First-principles data

Formula, Space group, System, Method, Remark, Result, experimental value
Sr2In2O5, C2/m, -, M06-SX, -, theoretical E_gap 3.31 eV, -
Mo3In, "Pm-3n, no. 223", -, WC, -, atomic volume 16.5 Å³ per atom, -
B2NP, "R3m, no. 160", "(10-10) biaxial strain, ε = +3%", GFN1-xTB (tight binding), -, "strain energy 25.93 meV per atom; average in-plane normal stress (+ tensile, − compressive) 14.80 GPa", -
Ta2WMo, Fm-3m, -, DFT (PBEsol), -, atomic volume 16.4 Å³ per atom, -
Zn3IrAu2, "P4/mmm, no. 123", -, DFT (r2SCAN), -, density of states within about 0.2 eV of the Fermi energy 0.223 states/eV per atom, -
Li2Ca2BrCl5, "P1, no. 1", -, SevenNet-0 (machine-learned potential), -, transverse elastic wave velocity in the polycrystal 1.965 km s⁻¹; θD from elastic constants 222.4 K, -
B5PAs2Sb2, "Imm2, no. 44", -, PET-OMat-S (machine-learned potential), -, heat of formation 0.13 eV atom⁻¹, -
CsKMgSe2, I-4m2, -, hybrid DFT (HSE06), -, theoretical minimum direct band gap 2.559 eV; median optical transition energy 6.123 eV, -
Ca3SnSe4, "P4/mmm, no. 123", -, hybrid DFT (HSE06), -, theoretical E_gap 0.73 eV, -
TaVSn, "Imma, no. 74", in the unit cell of TaVAl, hybrid DFT (HSE06), -, density of states within about 0.2 eV of the Fermi energy 0.371 states/eV per atom, -
LiZrSe2, "P-3m1, no. 164", +0.75% uniaxial deformation along [0001], WC, -, density of states within about 0.2 eV of the Fermi energy 0.417 states/eV per atom; mean Fermi velocity ⟨vF⟩ 5.054 10⁵ m/s, -
ScRhIn5, "P4/mmm, no. 123", -, hybrid DFT (HSE06), -, density of states within about 0.2 eV of the Fermi energy 0.279 states/eV per atom, -
CdZn4Se2Te3, R3m, -, Stillinger-Weber (force field), -, K0 61 GPa, -
PbSi7C2Ge6, "Imm2, no. 44", -, DFT (LDA), -, density of states within about 0.4 eV of the Fermi energy 0.216 states/eV per atom, -
chalcopyrite MgSiAs2, I-42d, +1.5% biaxial strain in the (001) plane, B3PW91, -, atomic volume 23.7 Å³ per atom, -
alpha-titanium, -, "+2% uniaxial deformation along [0001], cell otherwise fixed", DFT (PBEsol), -, ab-plane electron-phonon resistivity at 300 K 48.86 micro-ohm cm; phonon resistivity ρph parallel to c at T = 300 K 45.85 micro-ohm cm; EPC constant λ 0.548; conduction-electron mean free path at 300 K 2.756 nm, "unstrained Ti (P63/mmc): resistivity 48 μΩ cm (single crystal, along c, 273 K); unstrained Ti (hcp, P63/mmc): electron–phonon coupling constant 0.38; unstrained Ti (α, hexagonal close-packed, P63/mmc): resistivity 45.35 μΩ cm (single crystal, in the basal plane, 298 K)"
TiSiTaC3, Imm2, -, DFT (r2SCAN), -, theoretical E_gap 0.00 eV, -
SnSiO4, "I4_1/a, no. 88", -, AM05, -, theoretical minimum direct band gap 1.675 eV, -
Si3C, P-4m2, -0.8% biaxial strain in the (001) plane, DFT (PBEsol), -, ε⊥ (normal to the (001) plane) 0.688 %, -
Ag5Sn2, P4/mmm, -, OFR2, -, theoretical E_gap 0.00 eV, -
Rb2PdSeS, C2/m, -, r2SCAN+D3(BJ), doubtful, hole effective mass (harmonic mean over directions) 1.738 m_0, -
CdAs2 (cadmium diarsenide), "I4_122, no. 98", -1.5% uniaxial deformation along [110], TM, -, atomic volume 24.3 Å³ per atom, -
ZnCd3O4, Pmmm, -, DFT (r2SCAN), -, atomic volume 12.2 Å³ per atom, -
TiPt2Se4Te2, "P-3m1, no. 164", -, hybrid DFT (HSE06), -, total magnetic moment per atom 0.02 μB per atom, -